Calculated properties

[r2SCAN+SOC] 5H-AlCaSi, Sn_Si defect (site 3 of 3), substituted fraction x = 1/20: DOS within ~0.4 eV of E_F = 0.313 states/eV per atom
[MACE-MPA-0 (machine-learned potential)] ordered Al0.25Ga0.75O (No. 5): shear modulus (VRH average) = 41.06 GPa, Young's modulus (Voigt–Reuss–Hill average) = 106.9 GPa, highest Gamma-point phonon wavenumber of the calculated cell = 632.5 cm⁻¹, ΔH_mix relative to GaO (Immm) and AlO (Immm) = -24.37 meV/atom, Poisson's ratio (Voigt–Reuss–Hill average) = 0.302, v_L (polycrystal) = 5.571 km/s
[HSE] Ti3MoCo2Si2Ge (Pm) (remark: doubtful: it includes the strain energy of another functional's geometry): ΔH_mix relative to Ti3MoCo2Si3 (Amm2) and Ti3MoCo2Ge3 (Amm2) = -18.32 meV/atom
[vdW-DF-cx] ScTiSi (P4/nmm), (001) surface, 21.5 Å film: computed band-gap energy = 0.00 eV
[HSE] Ga2La2Zn (No. 12): computed band-gap energy = 0.00 eV
[HSE] La2O(110) surface (No. 123), 10.2 Å thin film: computed band-gap energy = 0.00 eV
[r²SCAN] IrRh8 (No. 139), O_i (q = 0) defect, Ir-rich environment, 27 atoms per supercell: E_f = 1.62 eV
[WC] Pt8W(001) surface (No. 139), 7.8 Å thin film (remark: doubtful: it includes the strain energy of another functional's geometry): surface energy per unit area = 2.70 J/m2
[MACE-MPA-0 (machine-learned potential)] Na3Ba3SbBi2 (P-62m): bulk modulus K = 23 GPa
[HSE] Ba3GeO (Pnma): formation energy from the elements = -1.39 eV/atom
[HSE] ordered In0.5Al0.5As0.5Sb0.5(11-20) surface (No. 160), 6.5 Å thin film: computed band-gap energy = 0.78 eV
[PET-OMat-S (machine-learned potential)] LaN2 (No. 139), La_i (q = 0) defect, La-rich environment, 24 atoms per supercell: E_f = 5.14 eV
[r2SCAN+SOC] Ag2Ca3Zn(101) surface (No. 123), 13.8 Å thin film: work function φ = 3.11 eV
[GGA-PBEsol] Co4TaZr (No. 216): magnetization M = 0.20 μ_B/atom
[PBEsol+D3(BJ)] ZnP2 (Pna21): computed direct gap E_g,dir = 1.725 eV; vs expt.: ZnP2 (P41212): smallest direct gap 2.46 eV (optical spectra)
[vdW-DF-C09] Sr2HfPbO6 (P21/c), (010) surface, 5.9 Å film (remark: doubtful: it includes the strain energy of another functional's geometry): surface energy per unit area = 1.35 J/m2